HSE predicts that Ir3Si5 (P2_1/c) has a computed smallest valence-to-conduction band separation at the same k-point of 1.58 eV, a computed band gap with SOC of 1.49 eV, a density of 10.20 g/cc and a decomposition energy (negative if stable) of -59 meV atom⁻¹. In experiments on it, the band gap is 1.2 eV (monoclinic, 300 K, indirect) and the density is 10.17 g/cm³ (monoclinic).
HSE predicts that AgCuHgSiSe4 (Pc) has a computed smallest valence-to-conduction band separation at the same k-point of 1.00 eV and a computed band gap with SOC of 0.96 eV.
r2SCANh gives Li2Nb4O11 (Cc) (spin-paired calculation) a computed smallest valence-to-conduction band separation at the same k-point of 4.45 eV and a density of 4.53 g/cc.
r2SCAN0 predicts that BaRhHf7O16 (P1) has a computed smallest valence-to-conduction band separation at the same k-point of 4.27 eV, a density of 9.18 g/cc and a decomposition energy (negative if stable) of 96 meV atom⁻¹.
HSE gives Li2CaTiO4 (I-42m) a computed smallest valence-to-conduction band separation at the same k-point of 6.40 eV, a density of 3.07 g/cc and a decomposition energy (negative if stable) of 15 meV atom⁻¹.
HSE predicts that Fe4Ti2O9 (P-3) has a computed smallest valence-to-conduction band separation at the same k-point of 1.14 eV.
HSE gives Ge3As2Se6 (R-3m) a computed smallest valence-to-conduction band separation at the same k-point of 0.57 eV and a computed band gap with SOC of 0.52 eV.
HSE gives Al6C3N2 (R-3m) a computed smallest valence-to-conduction band separation at the same k-point of 1.39 eV.
HSE predicts that NaNb3O8 (P21/c) has a computed smallest valence-to-conduction band separation at the same k-point of 4.63 eV and a computed band gap with SOC of 4.63 eV.
HSE gives Sr2OTe (P4/nmm) a computed smallest valence-to-conduction band separation at the same k-point of 1.98 eV and a computed band gap with SOC of 1.90 eV.
HSE predicts that BeB2C2 (Pmmn) has a computed smallest valence-to-conduction band separation at the same k-point of 1.67 eV.
HSEsol predicts that Ba3ScBi3 (Cmce) has a computed smallest valence-to-conduction band separation at the same k-point of 1.19 eV, a density of 6.22 g/cc and a decomposition energy (negative if stable) of 12 meV atom⁻¹.
HSE predicts that La6MoO12 (R-3) has a computed smallest valence-to-conduction band separation at the same k-point of 3.72 eV.
HSE gives LuSc2N3 (P-3m1) a computed smallest valence-to-conduction band separation at the same k-point of 1.80 eV and a computed band gap with SOC of 0.82 eV.
HSE gives W2O3(PO4)2 (P2_1/m) a computed smallest valence-to-conduction band separation at the same k-point of 3.86 eV and a computed band gap with SOC of 3.82 eV.
HSE gives defect chalcopyrite zinc gallium telluride (I-4) a computed smallest valence-to-conduction band separation at the same k-point of 1.93 eV and a computed band gap with SOC of 1.57 eV. Measurements on ZnGa2Te4 (I-4) find a band gap of 1.35 eV (defect chalcopyrite, 298 K) and a band gap of 1.35 eV (defect chalcopyrite, 298 K, structure assignment uncertain).
HSE predicts that La2ZnPdO6 (P2_1/c) has a computed smallest valence-to-conduction band separation at the same k-point of 3.03 eV, a computed band gap with SOC of 2.99 eV, a density of 7.29 g/cc and a decomposition energy (negative if stable) of -6 meV atom⁻¹.
HSEsol gives Cu2SiSe3 (Cc) a computed smallest valence-to-conduction band separation at the same k-point of 1.52 eV, a computed band gap with SOC of 1.48 eV, a density of 5.35 g/cc and a decomposition energy (negative if stable) of -21 meV atom⁻¹. Experimentally, Cu2SiSe3 (Cc) has a density of 5.15 g/cm³ (β, monoclinic).
HSE gives Pr3Si2S8Cl (C2/c) (remark: 4f levels left out) a computed smallest valence-to-conduction band separation at the same k-point of 3.79 eV and a computed band gap with SOC of 3.73 eV.
HSE predicts that CuInCr4S8 (F-43m) has a computed smallest valence-to-conduction band separation at the same k-point of 1.84 eV.
r2SCAN+U+rVV10 predicts that La4PdO8 (Cmmm) has a computed smallest valence-to-conduction band separation at the same k-point of 1.71 eV.
HSE predicts that NaGe2N3 (Cmc2_1) has a computed smallest valence-to-conduction band separation at the same k-point of 4.17 eV, a computed band gap with SOC of 4.04 eV, a density of 4.79 g/cc and a decomposition energy (negative if stable) of -143 meV atom⁻¹.
HSE predicts that Pr2PtO4 (I4/mmm) (remark: 4f levels left out) has a computed smallest valence-to-conduction band separation at the same k-point of 2.26 eV.
HSE gives NaSrSnNbO6 (F-43m) a computed smallest valence-to-conduction band separation at the same k-point of 5.06 eV and a computed band gap with SOC of 5.02 eV.
HSE gives CuHg2GaS4 (I-4) a computed smallest valence-to-conduction band separation at the same k-point of 0.98 eV.
HSE gives Cs2NaSbCl6 double perovskite (Fm-3m) a computed smallest valence-to-conduction band separation at the same k-point of 4.07 eV and a computed band gap with SOC of 3.79 eV.
HSE predicts that YAuO2 (P6_3/mmc) has a computed smallest valence-to-conduction band separation at the same k-point of 3.65 eV, a computed band gap with SOC of 3.35 eV and a density of 8.01 g/cc.
HSE predicts that ordered AgIn0.5Ga0.5Te2 (I-4) has a computed smallest valence-to-conduction band separation at the same k-point of 1.13 eV. In the lab, AgIn0.5Ga0.5Te2 (alloy, I-42d) shows a band gap of 1.12 eV (film, 295 K, optical absorption edge).
HSE gives ZnBe2Te3 (Cc) a computed smallest valence-to-conduction band separation at the same k-point of 3.12 eV and a computed band gap with SOC of 2.44 eV.
HSE predicts that CsAsTe2 (P2_1/c) has a computed smallest valence-to-conduction band separation at the same k-point of 1.17 eV.
r2SCAN+U predicts that BaV4O8 (C2/m) has a computed smallest valence-to-conduction band separation at the same k-point of 0.50 eV.
HSE gives elpasolite Cs2NaGdBr6 a computed smallest valence-to-conduction band separation at the same k-point of 5.28 eV and a computed band gap with SOC of 5.04 eV.